First-principles data

| formula | symmetry | system | functional | remark | result | expt. |
|---|---|---|---|---|---|---|
| orthorhombic ordered Mg0.25Zn0.75S0.25Te0.75 | No. 25 | - | DFT-PBEsol | - | atomic volume 26.7 Å³/atom | - |
| tetragonal Ni4 Pt1 | No. 87 | under uniaxial strain of -3% in the [110] direction | MEAM (force field) | - | total energy per atom referenced to zero strain 6.694 meV per atom; σ (uniaxial, tension positive) -5.933 GPa | - |
| orthorhombic ordered Cd0.4Zn0.6S | No. 44 | - | DFT-HSE06 | - | calculated direct band gap 2.672 eV | - |
| hexagonal Sr1 Zn2 | No. 191 | - | DFT-PBEsol | - | atomic volume 24.1 Å³/atom | Sr1 Zn2 (Imma): volume 24.28 Å³/atom (diffraction) |
| BaP | C2/m | - | DFT (LDA) | doubtful: it includes the strain energy of another functional's geometry | ΔE_f -1.03 eV atom⁻¹ | - |
| rhombohedral KNbO3 | - | biaxially strained by -0.5% in the (10-10) plane | vdW-DF | - | atomic volume 13.9 Å³/atom | unstrained KNbO3 (P4mm): volume 12.98 Å³/atom (diffraction) |
| rhombohedral ordered NaSn0.5Ge0.5Cl3 | No. 146 | using the Na2SnGeBr6 cell parameters | DFT (LDA) | - | calculated bandgap energy 3.11 eV | - |
| Cd2ZnSe3 | Cc | - | DFT (LDA) | doubtful: it includes the strain energy of another functional's geometry | ΔE_f -0.56 eV atom⁻¹ | - |
| monoclinic As1 Ga2 P3 Si1 Zn1 | No. 8 | - | r2SCAN+D4 | - | calculated bandgap energy 1.63 eV | - |
| rhombohedral Ni3 Pt1 Sc2 | No. 166 | - | DFT-PBEsol | - | lowest zone-center optical phonon frequency (negative if imaginary) 72.49 cm^-1 | - |
| trigonal Cl2 S1 Sr2 | No. 164 | using the Ca2SCl2 cell parameters | PBE0 | - | calculated bandgap energy 5.20 eV | - |
| rhombohedral Al4C3 | No. 166 | biaxially strained by +2% in the (10-10) plane | DFT-r2SCAN | - | cell length a 3.328 Å; lattice constant c 25.42 Å; ρ 2.900 g/cm3; average nearest-neighbour interatomic distance 1.977 Å; minimum distance from Al to its nearest neighbors 1.943 Å; longest Al–X distance (X = first-shell neighbor) 2.206 Å | unstrained Al4C3 (R-3m): a = 3.338, c = 25.002 Å (powder X-ray diffraction), density 2.99 g/cm³ (theoretical density) |